How well do first-principles methods describe RbZnBP2O8 (P-1)?

Volume
- calculated, DFT-r2SCAN: 13.6 Å³/atom
- measured: 13.59 Å³/atom (diffraction)

Density
- calculated, DFT-r2SCAN: 3.3 g/cm³
- measured: 3.304 g/cm³ (triclinic, calculated from X-ray cell)